Volume: theory against experiment

beryllonite (NaBePO4)
- calculated, hybrid DFT (HSE06): 10.79 Å³/atom
- calculated, DFT (PBEsol): 10.78 Å³/atom
- calculated, DFT (PBE): 11.14 Å³/atom
- calculated, PBE0: 10.78 Å³/atom
- calculated, DFT (r2SCAN): 10.66 Å³/atom
- measured: 10.65 Å³/atom (diffraction)

C6H7NO3 (P21/m)
- calculated, MACE-MPA-0+D3(BJ) (machine-learned potential): 10.02 Å³/atom
- calculated, PET-OMAD-S+D3(BJ) (machine-learned potential): 8.954 Å³/atom
- calculated, rVV10: 9.05 Å³/atom
- calculated, r2SCAN+D3(BJ): 9.049 Å³/atom
- calculated, HSE06+D3: 9.38 Å³/atom
- measured: 9.54 Å³/atom (200 K, diffraction)

β-Si3N4
- calculated, DFT (PBE): 10.63 Å³/atom
- calculated, DFT (LDA): 10.28 Å³/atom
- calculated, PBE0: 10.34 Å³/atom
- calculated, DFT (r2SCAN): 10.4 Å³/atom
- calculated, DFT (PBEsol): 10.48 Å³/atom
- measured: 10.39 Å³/atom (150 K, diffraction)

YbAsO4 (I41/amd)
- calculated, hybrid DFT (HSE06): 12.51 Å³/atom
- calculated, MACE-MPA-0 (machine-learned potential): 14.21 Å³/atom
- calculated, DFT (PBEsol): 12.53 Å³/atom
- calculated, DFT (r2SCAN): 12.52 Å³/atom
- measured: 12.64 Å³/atom (293 K, diffraction)

BaZr(IO3)6 (P-1)
- calculated, DFT (r2SCAN): 16.9 Å³/atom
- measured: 16.63 Å³/atom (298 K, diffraction)

Eu5Cd2Sb5F (Cmcm)
- calculated, r2SCAN+rVV10: 28.13 Å³/atom
- measured: 29.02 Å³/atom (120 K, diffraction)

MnC4N6 (Pnnm)
- calculated, DFT (r2SCAN): 15.47 Å³/atom
- measured: 15.41 Å³/atom (diffraction)
- measured: 15.27 Å³/atom (123 K, diffraction)

BiCdS2Cl (Pnma)
- calculated, DFT (PBE): 24.85 Å³/atom
- calculated, DFT (LDA): 22.8 Å³/atom
- calculated, r2SCAN+D3: 23.59 Å³/atom
- calculated, DFT (r2SCAN): 24.18 Å³/atom
- calculated, SevenNet-0 (machine-learned potential): 25.05 Å³/atom
- measured: 23.76 Å³/atom (293 K, diffraction)

V3Au (Pm-3m)
- calculated, DFT (r2SCAN): 14.27 Å³/atom
- calculated, DFT (PBEsol): 14.09 Å³/atom
- calculated, PET-OMAD-S (machine-learned potential): 13.92 Å³/atom
- calculated, DFT (LDA): 13.64 Å³/atom
- measured: 15.57 Å³/atom (diffraction)

LiGeTaO5 (C2/c)
- calculated, DFT (r2SCAN): 12.54 Å³/atom
- calculated, hybrid DFT (HSE06): 12.55 Å³/atom
- calculated, MACE-MPA-0 (machine-learned potential): 12.63 Å³/atom
- calculated, DFT (PBE): 12.81 Å³/atom
- calculated, DFT (PBEsol): 12.6 Å³/atom
- measured: 12.59 Å³/atom (diffraction)
- measured: 12.53 Å³/atom (293 K, diffraction)

stillwellite-type CaBPO5
- calculated, DFT (LDA): 10.25 Å³/atom
- calculated, DFT (r2SCAN): 10.65 Å³/atom
- calculated, mBEEF: 10.84 Å³/atom
- calculated, MACE-MPA-0 (machine-learned potential): 11 Å³/atom
- calculated, DFT (PBEsol): 10.67 Å³/atom
- measured: 10.65 Å³/atom (diffraction)

C9H8O2S (P21)
- calculated, r2SCAN+rVV10: 10.02 Å³/atom
- measured: 10.95 Å³/atom (293 K, diffraction)